Simulation summary

FeHf₅Zn₄ in #123 was studied in r²SCAN, where its atomic volume equals 17.3 Å3/atom.
Within r²SCAN+rVV10, C₁₀H₁₁ClN₃O₄P in #2 is found to have a shortest P–O bond length of 1.47 Å and a shortest C–Cl bond length of 1.74 Å.
Within r²SCAN, CeMg3 in Fm-3m is found to have a Ce 5d partial density of states at the Fermi level per eV per Ce atom of 0.90 and a Ce 4f partial density of states at the Fermi level per eV per Ce atom of 0.68.
Within r²SCAN, CuInPt in #129 is found to have a V_zz(In) of 2.19 ×10²¹ V/m², an EFG asymmetry parameter η at the In site of 0.00, a magnitude of e²qQ/h at the In site of 40.9 MHz and a highest pure quadrupole resonance frequency of indium of 6.82 MHz.
Within r²SCAN, Cu₂GaSTe₂ in #9 is found to have an atomic volume of 23.4 Å3/atom.
Within r²SCAN, rock-salt cerium(III) nitride is found to have a bulk modulus B_0 of 123 GPa. Experiment gives it a bulk modulus of 156 GPa (with its pressure derivative fixed at 4, at room temperature, by x-ray diffraction under pressure, on a powder).
Within r²SCAN, CoCuSb in #129 is found to have a reflectivity for light of wavelength 450 nm of 51 %, a reflectivity for light of wavelength 550 nm of 45 %, a reflectivity for light of wavelength 633 nm of 46 % and a reflectivity for light of wavelength 650 nm of 46 %.
Within HSE06, AlZr6N4 in Cmcm is found to have a calculated bandgap of 0.00 eV.
FeO₄RhZn in #74 was studied in HSE06, where its maximum absolute site-projected moment within Fe spheres equals 4.06 Bohr magnetons and its maximum absolute site-projected moment within O spheres equals 0.19 Bohr magnetons.
HfCo6Ge6 in P6/mmm was studied in r²SCAN, where its magnitude of e²qQ/h at the Co site equals 14.0 MHz and its highest pure quadrupole resonance frequency of cobalt equals 2.82 MHz.
Mg₇Si₆Y₄ in #12 was studied in r²SCAN, where its 400–700 nm absorption cross section per volume of a sphere in water in the small-particle limit equals 12 μm²/μm³ and its 700–1350 nm absorption cross section per volume of a sphere in water in the small-particle limit equals 4.5 μm²/μm³.
Within r²SCAN, As₂CuLu in #129 is found to have a ⟨q_Bader⟩(Lu) of 1.73 e, a ⟨q_Bader⟩(Cu) of 0.11 e and a ⟨q_Bader⟩(As) of -0.92 e.
Au₃CsNa₂Sb₂ in #166 was studied in r²SCAN+rVV10, where its Sb 5p orbital occupancy per atom equals 4.1 and its mean energy of the filled antimony 5p states measured from the valence band edge equals -2.28 eV.
CuF₂ (copper difluoride) in #61 was studied in r²SCAN shifted to the HSE06 gap, where its photon energy hν at the 1 per micron onset of direct absorption equals 5.02 eV, its calculated offset of the absorption onset above the band gap equals 0.06 eV, its photon energy hν at the 10 per micron onset of direct absorption equals 5.05 eV, its 589 nm absorption coefficient due to k-conserving transitions equals 0.00 per μm and its limiting efficiency of a 0.5-micrometre-thick solar cell based on the direct absorption spectrum equals 0.0 %.
Within r²SCAN, FeNi₅V₄ in #123 is found to have a largest on-site spin moment (sphere-integrated) of 2.93 Bohr magnetons.
Ho₃Ir in #62 was studied in r²SCAN, where its plasma frequency ω_p equals 1.90 eV, its Fermi-surface rms average of v_F equals 2.03 ×10⁵ m/s, its bulk resistivity × electron mean free path equals 30.9 ×10⁻¹⁶ Ω m², its lowest plasma frequency ω_p equals 1.83 eV, its largest principal value of ω_p equals 2.02 eV and its product of bulk resistivity and mean free path (ρ_0λ) along the optimal axis equals 29.8 ×10⁻¹⁶ Ω m².